DFT results

RaSrPd2O6 (radium strontium palladium oxide) (space group P3m1) by r2SCAN+D3(BJ) -> cell volume per atom 14.8 Å3/atom
CuGaSn intermetallic (space group P4/nmm) by r2SCAN -> cell volume per atom 19.0 Å3/atom
ScZrV2Bi2 intermetallic (space group I4mm) by HSE12s -> cell volume per atom 20.3 Å3/atom
zinc-blende ZnSe, +1.5% uniaxial strain parallel to [001] by r2SCAN -> cell volume per atom 22.8 Å3/atom [observed: unstrained ZnSe (F-43m): volume 22.76 Å³/atom (diffraction)]
BaSe2S (space group P-421m), -1% uniaxial strain along [100] by r2SCAN -> cell volume per atom 28.1 Å3/atom
CaMg5As4 (calcium magnesium arsenide) (space group P-3m1) by LDA -> cell volume per atom 21.3 Å3/atom
BaZnGe (barium zinc germanide) (space group P63/mmc), +2.4% isotropic strain within the (0001) plane by LDA -> cell volume per atom 26.5 Å3/atom [observed: unstrained BaZnGe (P63/mmc): volume 27.68 Å³/atom (diffraction)]
Rb4MgP2 (space group R-3m) by HSE06 -> cell volume per atom 41.3 Å3/atom